First-principles data

compound	symmetry	functional	mean atomic volume [Å3/atom]	experiment
C12H13NO3S	P21	r2SCAN+rVV10	9.8	-
YAg5Zn2	Immm	r²SCAN	18.7	-
FrRb2TaTe4	I-42m	r2SCAN+rVV10	44.2	-
Tl3Bi2InTe6	C2/m	r2SCAN+rVV10	33.8	-
Ag3Zn2	C2/c	r²SCAN	15.9	-
C7H6BNO3	P21/c	r2SCAN+rVV10	9.3	-
C2H5N9Te	P21/c	r2SCAN+rVV10	11.9	volume = 12.41 Å³/atom (200 K, diffraction)
RbCdAuSe2	Cmme	r2SCAN+rVV10	28.5	-
Cs2YGaI6	Fm-3m	r2SCAN+rVV10	45.6	-
Cs6BrF5	C2/m	r2SCAN+rVV10	29.5	-
Na2HfTeO6	R-3	r²SCAN	11.9	-
FrAs4O6Br	P6/mmm	r2SCAN+rVV10	19.4	-
RbLi2Au2Sb2	R-3m	r2SCAN+rVV10	24.6	-
Y2RhGe2	P4/mbm	r²SCAN	20.0	-
Ag2CuF4	Cmmm	r2SCAN+U	16.0	-
TiMo3B4	Amm2	r²SCAN	10.3	-
Sr2AlZrO6	Fm-3m	r²SCAN	12.5	-
Na2YNpO6	P21/c	r²SCAN	13.6	-
Y2Fe12P7	P-6	r²SCAN	12.6	-
CoTa2O6	P321	r2SCAN+U	11.1	CoTa2O6 (P42/mnm): volume = 11.43 Å³/atom (diffraction)
Ba6CuAg	P-31c	r²SCAN	53.9	-
BaMn2CmO5	P4/mmm	r2SCAN+U	13.5	-
La5Rh2Ag2	Cmce	r²SCAN	27.7	-
V2OF8	P2/c	r2SCAN+rVV10	12.8	-